First-principles data

formula & symmetry & case & theory & remark & result & expt. \\
\hline
RhIn$_2$ & I4/mcm, no. 140 & - & GGA-PBEsol & - & shear modulus (VRH average) 42.25 GPa; aggregate Young's modulus Y (VRH) 110.2 GPa; c$_{11}$ 137.7 GPa; c$_{12}$ 97.33 GPa; c$_{13}$ 54.49 GPa; c$_{33}$ 156.2 GPa & - \\
Au$_2$Cd & Immm, no. 71 & - & r²SCAN & - & volume 18.4 Å3/atom & - \\
Cd$_4$SnSe$_5$ & I4/mmm, no. 139 & +2% uniaxial strain along [110] & HISS & - & density of states N(E) averaged over approximately E$_F$ ± 0.2 eV 0.076 states/eV per atom; strain-induced change in total energy 2.818 meV/atom; σ$_{uniaxial}$ (tensile > 0) 1.833 GPa & - \\
InScAl$_3$N$_5$ & R3m, no. 160 & - & HSE & - & computed VBM–CBM gap 2.66 eV & - \\
Pd & - & - & GGA-PBEsol & - & density of states N(E) averaged over approximately E$_F$ ± 0.2 eV 2.200 states/eV per atom; mean Fermi speed 2.977 10⁵ m/s; Drude plasma energy ħω_p averaged over directions 7.483 eV; directionally averaged resistivity–mean free path product 4.056 10⁻¹⁶ Ω m² & plasma energy 5.46 eV (Drude fit by eye to infrared optical constants) \\
Si2CN4 & Aea2 & -1% biaxial strain in the (001) plane & SevenNet-0+D3(BJ) (machine-learned potential) & - & volume 13.1 Å3/atom & - \\
rhombohedral Al4C3 & R-3m & +3.38% shear strain between [1-100] and [0001] & SevenNet-l3i5 (machine-learned potential) & - & strain-induced change in total energy 4.222 meV/atom; σ$_{shear}$ 3.443 GPa & - \\
AtCl$_3$ & Cmc2$_1$, no. 36 & +1.8% shear strain between [100] and [001] & rVV10 & doubtful: it relaxed to a cell whose proportions differ from the given one's by over 8% & computed minimum direct energy gap 1.108 eV & - \\
Ti3Ni3InGa2 & Amm2 & - & GGA-PBEsol & - & B$_0$ 153 GPa & - \\
GaAlNAs & P3m1, no. 156 & at 3 GPa & r2SCAN+D3(BJ)-ATM & doubtful & (ρλ)_c 98.53 10⁻¹⁶ Ω m² & - \\
Zr3Te & Pm-3n & - & SCAN & - & density of states N(E) averaged over approximately E$_F$ ± 0.2 eV 1.207 states/eV per atom & - \\
Rh$_3$Zn$_2$Sb & P$\bar{3}$m1, no. 164 & - & GGA-PBEsol & - & frequency of the lowest Γ-point optical mode (negative values denote imaginary frequencies) 110.6 cm-1 & - \\